{"formula": "hafnium titanium tantalum nitride (HfTiTaN3)", "sg": "#156", "xc": "PET-MAD-S 1.6 (machine-learned potential)", "VRH shear modulus G [GPa]": 120.0, "E_VRH [GPa]": 308.5, "elastic stiffness coefficient c11 [GPa]": 379.1, "elastic stiffness coefficient c12 [GPa]": 129.6, "elastic stiffness coefficient c13 [GPa]": 194.2, "elastic stiffness coefficient c33 [GPa]": 362.1}
{"formula": "HfSiC2", "sg": "#186", "xc": "DFT-PBEsol", "volume per atom [Å3/atom]": 12.9}
{"formula": "tantalum niobium tungsten oxide (TaNb2WO8)", "sg": "#2", "case": "-3% uniaxial strain along [010], other dimensions held", "xc": "vdW-DF2", "density of electronic states g(E) within roughly 0.4 eV on either side of the Fermi level [states/eV per atom]": 0.410}
{"formula": "magnesium zinc sulfide (MgZn5S6)", "sg": "#156", "xc": "BLYP+D3", "ΔEf [eV/atom]": -1.16}
{"formula": "ordered In1.5Al0.5O3", "sg": "#146", "case": "-1.2% biaxial strain in the (10-10) plane", "xc": "DFT-PBE", "electron effective mass m* [m0]": 0.20}
{"formula": "VNb2TaO8", "sg": "P2/m", "case": "-1% biaxial strain in the (100) plane", "xc": "DFT-PBE", "lattice parameter a [Å]": 4.893, "c [Å]": 9.593, "calculated density [g/cm3]": 6.505, "mean distance to the closest neighbouring atom [Å]": 1.973, "out-of-plane strain ε⊥ for the (100) orientation [%]": 1.168}
{"formula": "HfTiO4", "sg": "P-4m2", "xc": "PBE0", "calculated minimum direct band gap [eV]": 4.613}
{"formula": "chromium niobium carbide (CrNbC)", "sg": "#10", "xc": "SCAN", "calculated bandgap [eV]": 0.00}
{"formula": "thortveitite-type Mg2As2O7", "sg": "#12", "case": "+1% uniaxial strain along [100]", "xc": "HSE06@PBE", "calculated bandgap [eV]": 4.92}
{"formula": "lithium copper sulfide (LiCuS2)", "sg": "#58", "case": "-4.5% biaxial strain in the (010) plane", "xc": "vdW-DF2", "volume per atom [Å3/atom]": 17.7}
{"formula": "yttrium indium aluminum nitride (YInAl2N4)", "sg": "#8", "xc": "DFT-PBE", "volume per atom [Å3/atom]": 11.5}
{"formula": "ordered Mg0.25Cd0.25Zn0.5O", "sg": "#156", "case": "+2% uniaxial strain along [11-20], other dimensions held", "xc": "HSE06@PBE", "calculated minimum direct band gap [eV]": 1.905}
{"formula": "SnCO4", "sg": "I-4", "xc": "revPBE", "elastic stiffness coefficient c33 [GPa]": 48.18, "elastic stiffness coefficient c44 [GPa]": 26.23, "νH": 0.302, "polycrystalline longitudinal sound velocity [km s⁻¹]": 4.134, "isotropic aggregate VS [km s⁻¹]": 2.202, "θD from elastic constants [K]": 308.1}
{"formula": "wurtzite InSb", "case": "+2.4% biaxial strain in the (11-20) plane", "xc": "PET-OMAD-S+D3(BJ) (machine-learned potential)", "volume per atom [Å3/atom]": 34.3, "lab value": "unstrained InSb (F-43m): volume 34.12 Å³/atom (diffraction)"}
{"formula": "Ni-Al compound NiAl2", "sg": "#139", "case": "+4.5% shear strain between [001] and [100]", "xc": "DFT-PBE", "density of electronic states g(E) within roughly 0.2 eV on either side of the Fermi level [states/eV per atom]": 0.263, "average band velocity magnitude at EF [10⁵ m/s]": 8.012, "E(ε) − E(0) [meV/atom]": 9.135, "τ [GPa]": 4.757}
{"formula": "tantalum vanadium gallium germanide (Ta3V3GaGe)", "sg": "#146", "case": "at 5 GPa", "xc": "DFT-PBE", "density of electronic states g(E) within roughly 0.2 eV on either side of the Fermi level [states/eV per atom]": 1.475}